{"compound": "α-Zr", "space_group": "No. 194", "method": "SCAN", "average volume per atom [Å³ per atom]": 23.3, "lab value": "volume = 23.28 Å³/atom (diffraction)"}
{"compound": "tetragonal V5Se2", "space_group": "No. 139", "method": "RPA@r2SCAN", "formation energy [eV per atom]": -0.44}
{"compound": "orthorhombic Y4Sb3S", "space_group": "No. 25", "method": "BEEF-vdW", "formation energy [eV per atom]": -1.25}
{"compound": "cubic Cu3LaO4", "space_group": "No. 223", "method": "HSEsol+SOC", "calculated electronic band gap [eV]": 0.00}
{"compound": "orthorhombic Au2V", "space_group": "No. 63", "system": "+3.6% biaxial strain parallel to (010)", "method": "vdW-DF2", "net magnetization [Bohr magnetons per atom]": 0.00}
{"compound": "orthorhombic SnLi8GeO8", "space_group": "No. 38", "method": "DFT-LDA", "directionally averaged hole effective mass (harmonic mean) [m₀]": 1.530}
{"compound": "tetragonal Ga3B2P2Sb3", "space_group": "No. 119", "method": "SevenNet-l3i5 (machine-learned potential)", "remark": "doubtful: it relaxed to a cell whose proportions differ from the given one's by over 8%", "B0 [GPa]": 50}
{"compound": "trigonal ZnCoSr2O2Te2", "space_group": "No. 156", "method": "HSE06 hybrid DFT", "crystallographic density Dx [g/cc]": 5.177, "mean NN distance [Å]": 2.226, "a-axis length [Å]": 4.194, "c lattice constant [Å]": 12.36, "average Te-site bond length (3 nearest neighbors) [Å]": 2.653}
{"compound": "BeZn2SeTe2", "space_group": "Imm2", "method": "DFT (PBEsol)", "calculated Eg^dir [eV]": 1.613}
{"compound": "TaMoIr2Co4", "space_group": "Cmmm", "system": "+1.5% uniaxial strain along [001]", "method": "v2-sregTM", "net magnetization [Bohr magnetons per atom]": 0.24}
{"compound": "trigonal Al4AgNi", "space_group": "No. 156", "method": "MS-B86bl", "remark": "doubtful", "D(E) averaged from about 0.2 eV below to about 0.2 eV above EF [states/eV per atom]": 0.317}
{"compound": "wurtzite-stannite CdCu2GeS4", "system": "-0.5% biaxial strain parallel to (010)", "method": "DFT (PBEsol)", "energy relative to the unstrained structure [meV atom⁻¹]": 0.455, "mean biaxial stress (tension positive) [GPa]": -0.662}
{"compound": "rock-salt YN", "system": "+2% strain along the [001] axis, no transverse cell relaxation", "method": "PBE0", "calculated electronic band gap [eV]": 1.75, "lab value": "unstrained YN (Fm-3m): band gap = 1.5 eV"}
{"compound": "trigonal Ni2Fe7", "space_group": "No. 164", "method": "r2SCAN meta-GGA", "second-order elastic constant C13 [GPa]": 96.79, "second-order elastic constant C33 [GPa]": 321.2, "second-order elastic constant C44 [GPa]": 78.79, "maximum site-projected spin moment [μ_B]": 3.020, "orbital moment of the most magnetic element [μ_B]": 0.048, "Poisson's ratio (Hill)": 0.291}
{"compound": "tetragonal NiCoLuAs2", "space_group": "No. 129", "method": "DFT (PBEsol)", "calculated electronic band gap [eV]": 0.00}
{"compound": "monoclinic C10H10Br2N2Pd", "space_group": "No. 12", "system": "-2% biaxial strain parallel to (100)", "method": "r2SCAN+rVV10", "remark": "doubtful", "average electron effective mass [m₀]": 1.71}
{"compound": "orthorhombic Ta2HfC", "space_group": "No. 65", "system": "+3% strain along the [100] axis, no transverse cell relaxation", "method": "r2SCAN meta-GGA", "mean NN distance [Å]": 2.223, "smallest first-neighbour distance of tantalum [Å]": 2.141, "distance from tantalum to the furthest atom in its first coordination sphere [Å]": 2.141}
{"compound": "orthorhombic TlMoO4", "space_group": "No. 65", "method": "r2SCAN meta-GGA", "average volume per atom [Å³ per atom]": 12.9}
{"compound": "monoclinic W2MnMgO8", "space_group": "No. 3", "system": "++− spin pattern", "method": "r2SCAN meta-GGA", "net magnetization [Bohr magnetons per atom]": 0.14}
{"compound": "tetragonal Pt6RhMn", "space_group": "No. 139", "method": "DFT-LDA", "net magnetization [Bohr magnetons per atom]": 0.00}
{"compound": "rhombohedral NiSbSn", "space_group": "No. 166", "system": "-1% biaxial strain parallel to (0001)", "method": "PBEsol+DMFT", "maximum PM-phase persistent d-shell moment [μ_B]": 0.048, "maximum instantaneous local moment of a d shell [μ_B]": 0.960, "quasiparticle mass enhancement": 1.140}
{"compound": "trigonal Ni4Co3Fe3", "space_group": "No. 156", "method": "vdW-DF2", "remark": "doubtful: it includes the strain energy of another functional's geometry", "formation energy [eV per atom]": 0.06}
{"compound": "cubic BiLi3O4", "space_group": "No. 217", "system": "with the lattice vectors of Li3NbO4", "method": "HSE06 hybrid DFT", "calculated Eg^dir [eV]": 3.309, "median of the energy distribution of optical transitions [eV]": 9.929}
{"compound": "Ge2Hg2STe3", "space_group": "P4/mmm", "method": "DFT-LDA", "remark": "doubtful: it includes the strain energy of another functional's geometry", "formation energy [eV per atom]": -0.08}
{"compound": "MnRuCo3Ni3", "space_group": "Amm2", "method": "PET-OMat-S (machine-learned potential)", "B0 [GPa]": 160}
{"compound": "trigonal SnY3Mg2", "space_group": "No. 164", "method": "HSE12s", "calculated electronic band gap [eV]": 0.00}
{"compound": "orthorhombic HgCl2", "space_group": "No. 62", "system": "+4.5% biaxial strain parallel to (100)", "method": "HSE06+D3", "calculated Eg^dir [eV]": 4.512, "energy relative to the unstrained structure [meV atom⁻¹]": 5.092, "mean biaxial stress (tension positive) [GPa]": 0.586, "lab value": "unstrained HgCl2 (Pnma): band gap = 4.4 eV"}
{"compound": "AlAsSiS", "space_group": "P3m1", "system": "+1% biaxial strain in the (0001) plane", "method": "HSE06+D3", "lowest photon energy hν with α ≥ 10 μm⁻¹ [eV]": 3.257, "reflectivity at 589 nm [%]": 22.80, "refractive index at a wavelength of 589 nm": 2.828, "k (589 nm)": 0.000, "refractive index at a wavelength of 193 nm": 2.332, "k (193 nm)": 1.914}
{"compound": "Ba2Al2O5", "space_group": "P4/mmm", "system": "at 5 GPa", "method": "SCAN", "calculated Eg^dir [eV]": 1.453}
{"compound": "monoclinic NbTaSc2N4O2", "space_group": "No. 6", "method": "DFT (PBEsol)", "static dielectric constant ε0": 29.8}
{"compound": "cubic AgPt4Ca", "space_group": "No. 216", "method": "PBEsol+SOC", "remark": "doubtful", "D(E) averaged from about 0.2 eV below to about 0.2 eV above EF [states/eV per atom]": 0.490}
{"compound": "Sr3CaAg8", "space_group": "C2", "method": "DFT (PBEsol)", "average volume per atom [Å³ per atom]": 24.0}